Computed values

Mn2SbAs in P-6m2 was studied in PBE, where its density of states within about 0.2 eV of the Fermi level equals 0.571 states/eV per atom, its mean Fermi velocity equals 3.881 10⁵ m/s, its spin polarisation near the Fermi level equals 1.31 % and its largest spin moment on one atom equals 3.040 μB.

Within MS2, an isolated sheet of Mn2VSbS5 is found to have a density of states within about 0.2 eV of the Fermi level of 0.151 states/eV per atom, a spin polarisation near the Fermi level of 24.64 % and a largest spin moment on one atom of 4.238 μB.

SnSeTe in P3m1 (on the lattice of PtSeTe) was studied in LDA, where its density of states within about 0.2 eV of the Fermi level equals 0.366 states/eV per atom.

Within PBE+D3(BJ), NbPF in P-6m2 is found to have a density of states within about 0.2 eV of the Fermi level of 0.425 states/eV per atom.

Within vdW-DF2, CaCu5-type LaCo5 (under biaxial strain of +1% in the (0001) plane) is found to have a density of states within about 0.2 eV of the Fermi level of 1.668 states/eV per atom, a spin polarisation near the Fermi level of -81.59 % and a largest spin moment on one atom of 1.461 μB. In experiments on unstrained LaCo5 (P6/mmm), the ordered moment is 1.76 μB (for Co, 293 K, time-of-flight neutron powder diffraction).

Within PBE, TiW2ZrSi4 in Pmm2 is found to have a density of states within about 0.2 eV of the Fermi level of 0.459 states/eV per atom.

yttrium ruthenium phosphide (YRu2P2) in I4/mmm (+2% axial strain along [001] at fixed cross-section) was studied in r2SCAN, where its density of states within about 0.2 eV of the Fermi level equals 0.344 states/eV per atom, its energy relative to the unstrained cell equals 4.170 meV/atom and its uniaxial stress, positive in tension equals 4.074 GPa.

Within PBE+D3, SrSbP in P4/nmm (under biaxial strain of +0.8% in the (001) plane) (remark: doubtful: the k-mesh, or the interpolation on it, may be too coarse) is found to have a density of states within about 0.2 eV of the Fermi level of 0.101 states/eV per atom.

ScRuP in P-62m was studied in PBEsol, where its density of states within about 0.2 eV of the Fermi level equals 0.320 states/eV per atom.

molybdenum mononitride (MoN) in P6_3/mmc (+2% (0001) biaxial strain, out-of-plane dimension fixed) was studied in PBEsol, where its density of states within about 0.2 eV of the Fermi level equals 0.395 states/eV per atom, its energy relative to the unstrained cell equals 20.34 meV/atom and its mean in-plane stress, positive in tension equals 15.72 GPa.

Within r2SCAN+rVV10, HfW2CN2 in P3m1 (constrained to the HfNb2CN2 lattice) is found to have a density of states within about 0.2 eV of the Fermi level of 0.482 states/eV per atom.

Pt4Pd2GeSi2 in Immm (+1.5% uniaxial deformation along [010]) was studied in PBE, where its density of states within about 0.2 eV of the Fermi level equals 0.305 states/eV per atom, its energy relative to the unstrained cell equals 1.267 meV/atom and its uniaxial stress, positive in tension equals 1.651 GPa.

TaMoSSe3 in P3m1 (-2% biaxial strain in the (0001) plane) was studied in LDA, where its density of states within about 0.2 eV of the Fermi level equals 0.448 states/eV per atom.

cobalt aluminide (CoAl) in P2_13 was studied in PBE, where its density of states within about 0.2 eV of the Fermi level equals 0.749 states/eV per atom.

Within LAK, YHg intermetallic in Pm-3m (constrained to the YZn lattice) is found to have a density of states within about 0.2 eV of the Fermi level of 0.704 states/eV per atom and a mean Fermi velocity of 5.148 10⁵ m/s.

Within r2SCAN, fluorite-type cobalt disilicide (pressurized to 12 GPa) is found to have a density of states within about 0.2 eV of the Fermi level of 0.302 states/eV per atom and a mean Fermi velocity of 8.224 10⁵ m/s.